First-principles data

Ag2PbS2Te (space group Imm2)
functional: PBEsol
bulk modulus: 52 GPa

BaScO2F (space group P4/mmm)
functional: r2SCAN
crystal density: 5.370 g/cm^3
average nearest-neighbor distance: 2.253 angstrom
lattice parameter a: 4.164 angstrom
lattice parameter c: 4.160 angstrom
average O-site bond length (2 nearest neighbors): 2.082 angstrom

Hg2InAlI4 (space group P1)
functional: HSE06
theoretical band-gap energy: 2.6 eV

B2 RuSi
functional: r2SCAN
Hill-averaged Poisson ratio: 0.307
longitudinal sound velocity v_l (polycrystalline): 7.218 km/s
isotropic aggregate V_S: 3.808 km/s
θ_D from elastic constants: 547.6 K

C2H2O4 (space group P21/c), 2 GPa
functional: r2SCAN+D3(BJ)
lattice parameter a: 5.228 angstrom
b-axis lattice constant: 5.620 angstrom
lattice parameter c: 5.166 angstrom
crystal density: 2.219 g/cm^3
average nearest-neighbor distance: 1.119 angstrom
shortest center-to-vertex distance in the O coordination polyhedron: 1.015 angstrom
lab value: C2H2O4 (P21/c): a = 5.327, b = 6.013, c = 5.446 Å (single crystal, 298 K, single-crystal X-ray diffraction, on the paper's own axes)

TaNbGeSi3 (space group P4mm)
functional: PBEsol+DMFT
largest paramagnetic-state d-shell local moment at long times: 0.000 Bohr magnetons
maximum short-time (τ = 0) d-shell moment: 1.723 Bohr magnetons
quasiparticle mass enhancement: 1.036

Ba2SrV2O8 (space group R-3m)
functional: PET-OMat-S+D3(BJ) (machine-learned potential)
bulk modulus: 77 GPa

Zn3S2Se (space group P3m1), (0001) in-plane biaxial strain of +3%
functional: PBEsol
V/N: 21 Å³ per atom